orthorhombic CdCu$_{2}$SiTe$_{4}$ (Aem2, No. 39); PBEsol+D3(BJ) (remark: doubtful: the gap is so narrow that the bands may be inverted); mean electron mass: 0.34 m_e
tetragonal N$_{4}$PScZn$_{2}$ (I$\bar{4}$, No. 82), with the lattice vectors of Zn$_{2}$GaPN$_{4}$; PBEsol; shear modulus (Hill average): 61.73 GPa; Young's modulus (Hill average): 169.9 GPa; elastic constant C11: 291.1 GPa; elastic constant C12: 182.4 GPa; elastic constant C13: 210.7 GPa
rhombohedral Li$_{2}$O$_{6}$SeSi (R3, No. 146), with the lattice vectors of Li$_{2}$SiTeO$_{6}$; PBEsol; elastic constant C13: -2.96 GPa; elastic constant C33: 77.92 GPa; elastic constant C44: 14.54 GPa; Poisson's ratio (Hill average): 0.230
Fe7Co3PdNi3 (P4mm); rev-vdW-DF2; net moment: 1.8 μB/atom
rhombohedral Co$_{2}$NiSc$_{4}$Zn (R$\bar{3}$m, No. 166); HSE06; energy of formation: -0.3 eV/atom
rhombohedral BrH$_{2}$La (R$\bar{3}$m, No. 166); vdW-DF2; lowest optical phonon at the zone centre (negative if imaginary): 52.00 cm⁻¹
SrPtH4 (Immm); LDA; calculated band gap: 1.1 eV
tetragonal In$_{3}$Ru (P4$_{2}$/mnm, No. 136); HSE06; lattice constant a: 7.007 Å; lattice constant c: 7.266 Å; density: 8.295 g/cm³; mean distance to the nearest neighbour: 2.664 Å; shortest distance from In to its first shell of neighbours: 2.649 Å; longest distance from In to its first shell of neighbours: 2.774 Å; vs measured: a = 7.003, c = 7.247 Å (diffraction)
A15 CoV$_{3}$, ε = +3% along [110], all other strain components zero; r²SCAN; energy relative to the unstrained cell: 12.40 meV/atom; uniaxial stress, positive in tension: 10.43 GPa
V2Ir3Cd (P4/mmm); PET-OMAD-S (machine-learned potential); lowest optical phonon at the zone centre (negative if imaginary): 58.40 cm⁻¹
rhombohedral AuPd (R$\bar{3}$m, No. 166), ε$_{biax}$ = +1.5% in the (11$\bar{2}$0) plane; PET-OMAD-S (machine-learned potential); energy relative to the unstrained cell: 5.021 meV/atom; mean in-plane stress, positive in tension: 3.401 GPa
SnTe (F-43m); HSE06 (remark: doubtful: it includes the strain energy of another functional's geometry); energy of formation: 0.0 eV/atom; vs measured: SnTe (Fm-3m): formation enthalpy = -60.67 kJ/mol (298 K, mass spectrometry of the vapour)
monoclinic Mg$_{5}$S$_{4}$SeTeZn (Pm, No. 6); PBEsol; calculated band gap: 1.4 eV
monoclinic Nb$_{2}$NiTaW$_{4}$ (C2/m, No. 12), ε$_{biax}$ = -1% in the (001) plane; vdW-DF3-opt2; density of states within about 0.2 eV of the Fermi level: 0.804 states/eV per atom
tetragonal Cu$_{12}$NbTi$_{2}$ (I4/m, No. 87), at 15 GPa; PET-OMat-S (machine-learned potential); volume: 12 Å³/atom
orthorhombic FeMnNiPt (Pmmm, No. 47); vdW-DF2 (remark: doubtful: it includes the strain energy of another functional's geometry); energy of formation: 0.0 eV/atom